How well do first-principles methods describe KV4(P4O13)(PO4)(P2O7) (P-1)?

### Volume
| source | value | notes |
|---|---|---|
| r2SCAN+U | 12.29 Å³/atom | calculated |
| measured | 12.15 Å³/atom | diffraction |